Computed values

crystal & space group & case & theory & remark & result & experiment \\
\hline
PbCuPF & P4/mmm & - & PET-MAD-S 1.6 (machine-learned potential) & - & E_f -0.67 eV/atom & - \\
ordered Sn0.75Ge0.25S2 & P2/m & - & PBE+D3(BJ) & - & calculated smallest direct gap 1.000 eV & - \\
Ga3AlN2P2 & Cmm2 & +3.6% biaxial strain in the (001) plane & MACE-MPA-0 (machine-learned potential) & - & ΔE vs. the undeformed cell 13.14 meV per atom; average in-plane normal stress (+ tensile, − compressive) 3.697 GPa & - \\
La3Sc2InN6 & P3m1 & - & PET-OMat-S+D3(BJ) (machine-learned potential) & - & E_f -1.30 eV/atom & - \\
CoW2Ge3Si3 & I4mm & - & optB88-vdW & - & mean atomic volume 14.3 Å³ per atom & - \\
SbSI (antimony sulphoiodide) & Pnma & - & r2SCAN+D3(BJ) & - & average electron effective mass 0.35 m_0 & - \\
VS2 (vanadium(IV) sulfide) & - & isolated sheet & DFT-LDA & doubtful & average DOS within approximately ±0.2 eV of the Fermi level 0.776 states/eV per atom; max. atomic spin moment ms 0.000 μB & - \\
ordered Ba0.5Sr0.5RuO3 & Amm2 & -2.4% (001) biaxial strain & revTPSS & - & calculated energy gap 0.00 eV & - \\
rutile GeO2 & P42/mnm & +1.5% biaxial strain in the (001) plane & PET-OMAD-S (machine-learned potential) & - & ΔE vs. the undeformed cell 4.487 meV per atom; average in-plane normal stress (+ tensile, − compressive) 4.899 GPa & - \\
TiNbGe2 & Cmmm & - & DFT (PBE) & - & mean atomic volume 16.6 Å³ per atom & - \\
NiAl3 (nickel trialuminide) & Imm2 & - & DFT (r2SCAN) & - & calculated energy gap 0.00 eV & NiAl3 (Pnma): band gap = 0 eV (metallic, no gap) \\
BiF3 (bismuth(III) fluoride) & Pm-3m & - & PET-OMAD-S (machine-learned potential) & - & incompressibility 65 GPa & - \\
CdHgSe2 & P3m1 & +0.75% uniaxial strain along [1-100] & PET-OMat-S (machine-learned potential) & - & lowest q = 0 optical phonon frequency ν_opt (minus sign if imaginary) 28.24 cm⁻¹ & - \\
HfSiO4 (hafnium(IV) silicate) & I-4m2 & -1.5% (001) biaxial strain & GLLB-SC & - & calculated energy gap 6.89 eV & unstrained HfSiO4 (amorphous): band gap = 6.0 eV \\
Tl4V2O7 (thallium pyrovanadate) & P-3m1 & under uniaxial strain of +1% in the [1-100] direction & DFT (PBE) & - & cell length a 6.111 Å; c-axis lattice parameter 7.911 Å; calculated density 6.753 g/cm³; nearest-neighbor distance averaged over all atoms 2.017 Å; min. V–1NN distance 1.704 Å; first-shell V bond distance (max.) 1.814 Å & unstrained Tl4V2O7 (P-3m1): a = 5.939, c = 7.732 Å (293 K, diffraction); unstrained Tl4V2O7 (phase not stated): density = 8.21 g/cm³ (292 K) \\
chalcopyrite ZnGeAs2 & I-42d & - & DFT-LDA & - & mean atomic volume 22.1 Å³ per atom & volume = 22.40 Å³/atom (diffraction) \\
SrAlGe & P-6m2 & - & DFT (r2SCAN) & doubtful: the smearing may have much effect on the result & lowest q = 0 optical phonon frequency ν_opt (minus sign if imaginary) 57.41 cm⁻¹ & - \\
ordered GaP0.4As0.4Sb0.2 & Cm & - & GLLB-SC & - & calculated energy gap 1.06 eV & - \\
B3 aluminium arsenide & - & - & SCAN & - & calculated energy gap 1.74 eV & band gap = 2.13 eV (indirect) \\
SiC2 (silicon dicarbide) & P-3m1 & +1% (0001) biaxial strain & DFT (PBEsol) & - & cell length a 2.943 Å; c-axis lattice parameter 7.405 Å; calculated density 3.115 g/cm³; nearest-neighbor distance averaged over all atoms 1.635 Å; min. Si–1NN distance 1.842 Å; first-shell Si bond distance (max.) 1.842 Å & - \\
Ni2AsBi & P-6m2 & - & DFT-LDA & - & average DOS within approximately ±0.2 eV of the Fermi level 0.607 states/eV per atom; Fermi velocity averaged over the Fermi surface 5.642 10⁵ m/s & - \\
MoSeTe & - & isolated sheet & DFT (PBEsol) & doubtful & ionization potential 5.55 eV & - \\
MnFeNi6 & P4/mmm & - & DFT (PBE) & - & net magnetic moment μ 1.24 μB/atom & - \\
HfPtSi & F-43m & +3% axial strain along [001] at fixed cross-section & GW (G0W0@PBE) & - & calculated energy gap 1.47 eV & - \\
ordered Cd0.5Zn0.5O & P3m1 & -0.75% (0001) biaxial strain & PET-OMat-S+D3(BJ) (machine-learned potential) & - & mean atomic volume 14.2 Å³ per atom & - \\
PdCoB & Fmmm & - & DFT (PBE) & - & calculated energy gap 0.00 eV & - \\
ordered ZnS0.5Se0.5 & R3m & - & DFT (PBEsol) & - & calculated energy gap 1.42 eV & - \\
LaPbAlNbO6 & I-4m2 & - & DFT (r2SCAN) & - & mean atomic volume 12.1 Å³ per atom & - \\
PtAgCuAl & Pmmm & under uniaxial strain of -0.5% in the [010] direction & EAM (force field) & doubtful: it relaxed to a cell whose proportions differ from the given one's by over 8% & ΔE vs. the undeformed cell 0.109 meV per atom; uniaxial stress (+ tensile, − compressive) -0.472 GPa & - \\
cubic perovskite lead metastannate & - & - & DFT (PBEsol) & - & average electron effective mass 0.24 m_0 & - \\
MgTe3 & P-421m & -1% (001) biaxial strain & DFT (PBEsol) & - & mean atomic volume 32.4 Å³ per atom & - \\
RbOH & P21/m & +1.5% biaxial strain in the (010) plane, other dimensions held & hybrid DFT (HSE06) & - & calculated smallest direct gap 4.935 eV & - \\